With PET-OMat-S (machine-learned potential), we obtain for wulfenite (lead(II) molybdate) a V/N of 15.5 Å³ per atom. Experimentally, it has a volume of 14.90 Å³/atom (diffraction).
Calculations on rhombohedral Mg1 O3 Pb1(112̄0) (R3c, No. 161) (t_film = 5.4 Å) with LDA (remark: doubtful: it includes the strain energy of another functional's geometry) yield a surface formation energy of 1.49 J m-2.
With WC, we obtain for cubic Ge1 Pb1(1 1 0) (F4̄3m, No. 216) (t_film = 6.8 Å) a work function φ of 4.57 eV.
Calculations on a neutral missing Zn atom (site 3 of 4) in monoclinic Mg1 O5 Zn4 (Cm, No. 8) (simulation box of 30 atoms) with revPBE yield a total spin magnetic moment of the cell of 1.919 Bohr magnetons and a maximum local spin moment of 0.164 Bohr magnetons.
With PBEsol, we obtain for a neutral Ta antisite on the Y site in M'-yttrium orthotantalate (simulation box of 24 atoms) a total spin magnetic moment of the cell of 2 Bohr magnetons and a maximum local spin moment of 0.879 Bohr magnetons.
With PBE, we obtain for hexagonal Mo1 N2 Ti1(112̄0) (P6₃/mmc, No. 194) (t_film = 5.7 Å) (remark: doubtful) an electronic DOS in a window of about ±0.2 eV centered on the Fermi energy of 0.434 states/eV per atom.
Calculations on a free-standing 2D crystal of trigonal Al2 Ge2 Se5 (P3̄m1, No. 164) (1L) with rVV10 yield a ⟨d_NN⟩ of 2.688 Å, a thickness between the outermost atoms of 12.84 Å and an a of 3.854 Å.
Calculations on Mg4CdO5 (Immm) with PBE yield a m_e* of 0.31 mₑ.